We ran DFT-PBEsol on Li3Y6Al2In (Immm, orthorhombic) and found that its volume is 24 Å³ per atom. We ran SevenNet-l3i5 (machine-learned potential) on NbW2 (Fd-3m) and found that its volume is 18 Å³ per atom. When Co2HfGa (P4/mmm, tetragonal) (-3% equibiaxial strain in (001)) is calculated with r²SCAN-L, the volume is 13 Å³ per atom. When Zn3Al2 (I4/mmm) is calculated with DFT-r2SCAN, the phonon-limited resistivity at 300 K is 4 μΩ cm. When AlAsSiSe (P3m1) is calculated with rSCAN (remark: doubtful: it includes the strain energy of another functional's geometry), the formation energy is -0.5 eV per atom. We ran DFT-PBEsol on Cd2MgCaSe4 (P2/m) and found that its formation energy is -1.0 eV per atom. When wurtzite cadmium monosulfide (P6_3mc, hexagonal) (-0.5% uniaxial strain parallel to [1-100]) is calculated with DFT-PBEsol (remark: without LO-TO splitting), the highest zone-center phonon is 297 cm⁻¹. Experimentally, CdS (F-43m) has a highest zone-centre phonon of 246 cm⁻¹ (film, 4.1 nm, 100 K, in situ resonant Raman). We ran DFT-HSE06 on CdPbSe2 (P4/mmm, tetragonal) and found that its density of states within about 0.4 eV of the Fermi level is 0.111 states/eV per atom, its highest zone-centre vibration of the computed cell is 114.9 cm⁻¹ and its energy of mixing from PbSe and CdSe in the Fm-3m structure is 63.37 meV/atom. When yttrium vanadate (YVO4) (Cmcm, orthorhombic) is calculated with rSCAN, the calculated band gap is 3.6 eV. When YVO4 (I41/amd) is measured, the optical gap is 4.0 eV (approximate absorption edge). When MgSn4Se5 (R-3m, rhombohedral) (-1% equibiaxial strain in (0001)) is calculated with DFT-PBEsol, the density of states within about 0.2 eV of the Fermi level is 0.056 states/eV per atom, the energy relative to the unstrained cell is 1.264 meV/atom and the mean in-plane stress, positive in tension is -0.741 GPa. We ran r²SCAN+D3(BJ)-ATM on Na2CdSnSe4 (I-4, tetragonal) (in the Na2CdSnS4 lattice) and found that its calculated band gap is 2.1 eV. When Al4NP2Sb (P-4m2, tetragonal) (+0.8% equibiaxial strain in (110)) is calculated with r²SCAN+SOC, the volume is 19 Å³ per atom. We ran DFT-HSE06 on caesium silver bismuth bromide double perovskite (under biaxial strain of +1.5% in the (001) plane, other dimensions fixed) and found that its calculated band gap is 2.2 eV. As measured, unstrained Cs2AgBiBr6 (double perovskite, Fm-3m) has a band gap of 1.95 eV (diffuse reflectance). We ran DFT-HSE06 on ScNbSn (P4/nmm, tetragonal) and found that its calculated band gap is 0.0 eV. When SrSnSeTe (Pmm2, orthorhombic) is calculated with DFT-HSE06, the calculated smallest direct gap is 0.924 eV. We ran v2-sregTM on ZnTa2N4 (Fd-3m) and found that its electron effective mass is 0.19 electron masses. We ran TPSS on KBiHf2O6 (P4mm, tetragonal) (remark: doubtful: it includes the strain energy of another functional's geometry) and found that its formation energy is -2.7 eV per atom. When La4Au2Zn3Ag3 (Fmm2, orthorhombic) is calculated with DFT-r2SCAN, the density of states within about 0.4 eV of the Fermi level is 0.707 states/eV per atom and the highest zone-centre vibration of the computed cell is 172.8 cm⁻¹. We ran rVV10 on 2H-chromium disulfide (P6_3/mmc, hexagonal) ([11-20], [0001] shear strain component = +3.6%) and found that its energy relative to the unstrained cell is 0.466 meV/atom and its shear stress is 0.228 GPa. When Ca2HgF6 (Immm, orthorhombic) (under biaxial strain of +2.4% in the (001) plane, other dimensions fixed) is calculated with DFT-r2SCAN, the mean distance to the nearest neighbour is 2.389 Å, the shortest distance from F to its first shell of neighbours is 2.383 Å and the longest distance from F to its first shell of neighbours is 2.871 Å. We ran DFT (LDA) on Ag2AuCoO4 (Pm) (on the lattice of Na2AuCoO4) and found that its magnetic moment is 0.0 μB per atom. When copper zinc tin sulphide (Cu2ZnSnS4) (I-4, tetragonal) is calculated with DFT-HSE06, the calculated band gap is 1.4 eV. We ran r²SCAN+D3(BJ)+SOC on CsAgI2 (P4/nmm) and found that its volume is 42 Å³ per atom. We ran r²SCAN+D3(BJ) on AlPSnS (P3m1) (remark: without LO-TO splitting) and found that its highest zone-center phonon is 392 cm⁻¹. We ran DFT-PBEsol on NaIn2GaI4 (P2/m, monoclinic) and found that its shear modulus (Hill average) is 7.94 GPa, its Young's modulus (Hill average) is 20.83 GPa, its Poisson's ratio (Hill average) is 0.312, its longitudinal speed of sound in a polycrystal is 2.474 km/s and its transverse speed of sound in a polycrystal is 1.293 km/s. We ran HSEsol on BaCaZn2Si2 (P-3m1, trigonal) and found that its density of states within about 0.2 eV of the Fermi level is 0.132 states/eV per atom, its shear modulus (Hill average) is 43.35 GPa, its Young's modulus (Hill average) is 102.7 GPa, its elastic constant C11 is 141.3 GPa, its elastic constant C12 is 22.18 GPa and its elastic constant C13 is 31.44 GPa. When zincblende Si0.5Ge0.5 (+1% equibiaxial strain in (110)) is calculated with DFT-r2SCAN, the energy relative to the unstrained cell is 2.490 meV/atom and the mean in-plane stress, positive in tension is 1.945 GPa. When YHfInAl (P4mm, tetragonal) is calculated with MS-B86bl (remark: doubtful), the mean Fermi velocity is 3.386 10⁵ m/s. When BaLaPd2Sb2 (P-3m1, trigonal) is calculated with DFT-PBEsol, the formation energy is -1.0 eV per atom. We ran AM05 on Pb2Fe2OS2F2 (I4/mmm, tetragonal) and found that its magnetic moment is 0.9 μB per atom. We ran HISS on BaPt2Zn2 (I4/mmm, tetragonal) (3 GPa) and found that its density of states within about 0.2 eV of the Fermi level is 0.255 states/eV per atom. We ran DFT-r2SCAN on B2 MgLa (Pm-3m) and found that its electron-phonon coupling constant λ is 0.632 and its electrons' mean free path at 300 K is 2.903 nm.